Simulation summary

When Mo2 W1 (P-3m1) is calculated with DFT-r2SCAN, the density of states within about 0.4 eV of the Fermi energy is 0.544 states/eV per atom.

We ran DFT-PBE on M'-yttrium tantalate and found that its a is 5.148 Å, its length of lattice vector b is 5.539 Å and its lattice parameter c is 5.335 Å. Experimentally, it has a = 5.109, c = 5.296 Å (powder, synchrotron X-ray diffraction, on the paper's own axes).

We ran DFT-PBEsol on Mg2GeSiN4 (Pc) and found that its a is 5.085 Å, its length of lattice vector b is 5.387 Å, its lattice parameter c is 8.275 Å, its density ρ is 3.806 g cm⁻³, its mean nearest-neighbour distance is 1.843 Å and its angle between the a and c axes of the conventional cell is 127.8 degrees.

We ran PET-OMAD-S+D3(BJ) (machine-learned potential) on Bi4 Ge1 Sn1 Te8 (Cm) and found that its volume per atom is 30.2 Å³ per atom.

When a freestanding sheet of 1T-hafnium disulphide (2 layers thick) is calculated with DFT (LDA), the ionization energy is 6.38 eV.

We ran PET-OMat-S (machine-learned potential) on Ge2 Hf1 Si2 Ti1 (P2) and found that its ΔE_f is -0.44 eV/atom.

When Al3 B2 Ga1 N6 (P31m) is calculated with PET-MAD-S 1.6 (machine-learned potential), the bulk modulus K is 250 GPa.

We ran PET-OMat-S (machine-learned potential) on Mg4PdZn (C2/m) (remark: without LO-TO splitting) and found that its highest Γ-point phonon frequency is 281 cm^-1.

When the (110) Fe1 Mn1 Ni1 Pt1 surface (P4mm) (9.5 Å thick layer) is calculated with DFT-r2SCAN, the density of states within about 0.2 eV of the Fermi energy is 0.592 states/eV per atom, the spin polarization near the Fermi level is -48.34 % and the largest local magnetic moment (spin contribution) is 4.133 μB.

We ran PET-MAD-S 1.6+D3(BJ) (machine-learned potential) on Mo4 S5 Te3 (Pm) and found that its Voigt–Reuss–Hill shear modulus is 30.05 GPa, its modulus of elasticity (Hill average) is 73.73 GPa, its maximum zone-centre phonon frequency ω_max of the modelled cell is 412.6 cm^-1 and its VRH Poisson's ratio is 0.227.

When Hg2 Mg2 S3 Se1 (R3m) is calculated with DFT-r2SCAN, the a is 4.160 Å, the lattice parameter c is 40.30 Å, the density ρ is 5.155 g cm⁻³, the mean nearest-neighbour distance is 2.495 Å and the minimum atomic pair distance r_min is 2.449 Å.

When hcp zinc (P63/mmc) is calculated with PBE+D4, the volume per atom is 14.6 Å³ per atom. Experimentally, it has a volume of 15.21 Å³/atom (diffraction).

We ran DFT-r2SCAN on In1 Mg5 (P-62m) and found that its density of states within about 0.4 eV of the Fermi energy is 0.360 states/eV per atom.

When substitutional N on the O site (N_O) in Cu2 O2 Sr1 (I41/amd) (12.5% N-doped) is calculated with PBEsol+D3(BJ), the net spin magnetisation per cell is 0.990 μB and the largest local magnetic moment (spin contribution) is 0.163 μB.

We ran DFT-PBE on the (010) Ga1 Sb1 Sr1 Zr1 surface (Amm2) (4.2 Å thick layer) and found that its mean nearest-neighbour distance is 2.874 Å, its geometric slab thickness excluding atomic radii is 3.655 Å and its minimum atomic pair distance r_min is 2.657 Å.

When a neutral W vacancy defect (Vac_W) in C15 HfW2 (24-site supercell) is calculated with DFT-r2SCAN, the density of states within about 0.4 eV of the Fermi energy is 0.632 states/eV per atom.

We ran DFT-PBEsol on the (110) Mo4 W3 surface (C2/m) (4.3 Å thick layer) and found that its mean nearest-neighbour distance is 2.476 Å, its geometric slab thickness excluding atomic radii is 3.121 Å and its minimum atomic pair distance r_min is 2.440 Å.

When a neutral N vacancy defect (Vac_N) in anti-rutile dititanium nitride (24-site supercell) is calculated with DFT-PBE, the average displacement of first-nearest-neighbor atoms away from the defect site is 0.030 Å and the maximum atomic displacement in the host lattice is 0.064 Å.

When Se4 Te2 Ti2 Zr1 (C2/m) is calculated with DFT (LDA) (remark: doubtful: it includes the strain energy of another functional's geometry), the ΔE_f is -1.05 eV/atom.

We ran DFT-PBE on the (110) surface of PtNiSi (F-43m) (9.8 Å film) and found that its vacuum work function is 5.03 eV.

When Ge substituting for N (next to 3 Si and 1 Zn) in ZnSiN2 (P3m1) (1 in 18) is calculated with DFT-PBE, the substitution energy is 3.76 eV.

When substitutional B on the C site (B_C) in C1 Hf1 N2 Ti2 (I4/mmm) (substituted fraction x = 1/5) is calculated with DFT-PBEsol, the substitution energy is 1.19 eV.

When Cd2 S1 Te1 (P3m1) is calculated with DFT-PBEsol, the volume per atom is 29.4 Å³ per atom.

When the (001) rock-salt hafnium mononitride surface (6.7 Å thick layer) is calculated with DFT-PBEsol, the mean nearest-neighbour distance is 2.183 Å, the geometric slab thickness excluding atomic radii is 4.674 Å and the minimum atomic pair distance r_min is 2.113 Å.

We ran DFT-PBE on the (010) Ge1 Ni1 Pt1 Si1 surface (P21/m) (5.3 Å thick layer) and found that its mean nearest-neighbour distance is 2.328 Å, its geometric slab thickness excluding atomic radii is 3.627 Å and its minimum atomic pair distance r_min is 2.255 Å.

We ran DFT-PBEsol on the (0001) corundum vanadium(III) oxide surface (R-3c) (4.7 Å thick layer) and found that its mean nearest-neighbour distance is 1.813 Å, its geometric slab thickness excluding atomic radii is 3.626 Å and its minimum atomic pair distance r_min is 1.779 Å.

When Cs1 H4 Rb3 (Pm-3m) is calculated with DFT-r2SCAN, the volume per atom is 28.6 Å³ per atom.

We ran DFT (LDA) on the (110) Mg1 O2 Zn1 surface (P4/mmm) (12.6 Å thick layer) and found that its surface formation energy is 1.01 J m⁻².

When a neutral Ti antisite on the Cu site (Ti_Cu) in δ-TiCu (32-site supercell) is calculated with DFT-r2SCAN, the average displacement of first-nearest-neighbor atoms away from the defect site is 0.055 Å and the maximum atomic displacement in the host lattice is 0.056 Å.

When the (010) Al1 Mn2 Sb1 Y2 surface (Amm2) (7.9 Å thick layer) is calculated with WC, the magnetization M is 0.82 Bohr magnetons per atom.

We ran revPBE on a freestanding sheet of S2 Se2 V1 W1 (remark: doubtful) and found that its density of states within about 0.4 eV of the Fermi energy is 0.506 states/eV per atom.

When substitutional Hf on the Na site (Hf_Na) in Al1 Ge1 Na1 (P4/nmm) (25% Hf-doped) is calculated with DFT-PBE, the density of states within about 0.4 eV of the Fermi energy is 0.441 states/eV per atom.